DFT results

According to SevenNet-l3i5 (machine-learned potential), Zr5In2Sn (I4/mmm) has a minimum optical phonon frequency ω<sub>min</sub> at the Γ point (imaginary modes negative) of 79.82 1/cm.
According to HSE06 hybrid DFT, V<sub>2</sub>TaIr<sub>9</sub> (P4/mmm, No. 123) has a volume per atom of 14.0 Å^3/atom.
According to PET-OMat-S (machine-learned potential), Mn<sub>4</sub>GaAlN<sub>2</sub> (P-6m2, No. 187) has a G<sub>H</sub> of 80.53 GPa, a VRH Young's modulus of 205.2 GPa, a C11 of 252.7 GPa, a C12 of 87.25 GPa, a C13 of 106.5 GPa and a C33 of 257.9 GPa.
At the PBEsol+D3(BJ) level, a free-standing 2D crystal of BiSbTe<sub>3</sub> shows a CBM depth below vacuum of 4.36 eV.
At the HSE12s level, silver(I) dicyanamide (Pnma, No. 62) (+1.2% biaxial strain in the (100) plane) shows a computed E<sub>g</sub>^dir of 5.280 eV.
At the MS1 level, Hf<sub>4</sub>GaO<sub>8</sub> (F-43m, No. 216) shows a formation energy per atom of -2.93 eV per atom.
According to rev-vdW-DF2, WNb<sub>2</sub>S<sub>4</sub>Se<sub>2</sub> (P3m1, No. 156) has a volume per atom of 20.2 Å^3/atom.
According to DFT-LDA, TaFe (Pm-3m, No. 221) (spins tetrahedral) has a net magnetization of 0.00 Bohr magnetons per atom.
When C3H3IO2 (Cmce) is measured, a = 6.484, b = 5.637, c = 27.519 Å (213 K, diffraction, on the paper's own axes). At the r2SCAN+D3(BJ) level, C<sub>3</sub>H<sub>3</sub>IO<sub>2</sub> (Cmce, No. 64) (at 1.5 GPa) shows a length of lattice vector a of 5.898 Å, a lattice constant b of 5.426 Å, a cell length c of 27.09 Å, a density of 3.033 g/cc, a mean NN distance of 1.211 Å and a shortest H–X distance (X in the first shell) of 1.013 Å.
At the HSE06 hybrid DFT level, Mg6SnAl (P4/mmm) shows a N(E) within ~0.2 eV of E<sub>F</sub> of 0.348 states/eV per atom.
At the PET-OMat-S (machine-learned potential) level, Mn<sub>2</sub>Au<sub>4</sub>Pd<sub>3</sub> (C2/m, No. 12) (remark: not the ground state) shows a minimum optical phonon frequency ω<sub>min</sub> at the Γ point (imaginary modes negative) of 55.16 1/cm.
At the r2SCAN+SOC level, Sc5Sb4Se (I4/m) shows a N(E) within ~0.2 eV of E<sub>F</sub> of 0.265 states/eV per atom.
According to PET-OMat-S+D3(BJ) (machine-learned potential), Cd<sub>5</sub>MgTe<sub>5</sub>S (Cm, No. 8) has a G<sub>H</sub> of 21.79 GPa, a VRH Young's modulus of 55.86 GPa, a Poisson's ratio (Hill) of 0.282, a polycrystalline longitudinal sound velocity of 3.281 km s⁻¹, an isotropic aggregate V<sub>S</sub> of 1.809 km s⁻¹ and an elastic Debye temperature θ<sub>D</sub> of 202.3 K.
At the DFT-LDA level, Pt3Ni5Ge3Si5 (Cm) (at 6 GPa) shows a volume per atom of 12.9 Å^3/atom.
According to MS0, Hf4MoCN4 (I4mm) has a volume per atom of 11.4 Å^3/atom.
Experiment gives AgGaTe2 (I-42d) a formation enthalpy of -140.2 kJ/mol. At the r2SCAN meta-GGA level, AgGaTe2 (I-42d) shows a formation energy per atom of -0.34 eV per atom.